Zr2Sn2S5Se3 (space group P3m1) (at 2 GPa) was studied in r2SCAN+D3(BJ), where its cell volume per atom equals 22.6 Å³ per atom.
Within HSE, Pb4SnSe3Te2 (space group I4mm) (+1% biaxial strain in the (001) plane) is found to have a calculated direct band gap of 0.706 eV, a total energy per atom referenced to zero strain of 2.213 meV/atom and a half-trace of the in-plane stress tensor (compression negative) of 1.141 GPa.
Within DFT-LDA, intermetallic Au2Sn3Pb (space group Pn-3m) is found to have a cell volume per atom of 24.9 Å³ per atom.
Within HSE, lead diselenide (PbSe2) (space group Pbcn) is found to have a photon energy at which the absorption coefficient reaches 10 μm⁻¹ of 1.066 eV, a reflectance at 589 nm of 31.11 %, an index of refraction at 589 nm of 3.239, an index of refraction at 193 nm of 1.073 and a 193 nm extinction coefficient of 2.162.
Within HSE, magnesium mercury telluride (MgHg5Te6) (space group P3m1) (+0.5% uniaxial strain along [11-20]) is found to have a calculated direct band gap of 0.234 eV.
Within GGA-PBEsol, RhCo6Pt (space group P-6m2) is found to have a density of 11.78 g/cm3, an average nearest-neighbor distance of 2.468 Å, a length of lattice vector a of 5.109 Å, a c-axis length of 4.064 Å and a mean distance between the rhodium site and the 12 closest atoms of 2.551 Å.
C13H6F3I2N (space group P212121) was studied in DFT-LDA, where its mh* (harmonic average over directions) equals 1.693 m0.
Within GGA-PBEsol, 4H-zinc sulfide (started as P63mc) is found to have a cell volume per atom of 19.2 Å³ per atom. When it is measured, the volume is 19.81 Å³/atom (4-layer polytype, diffraction).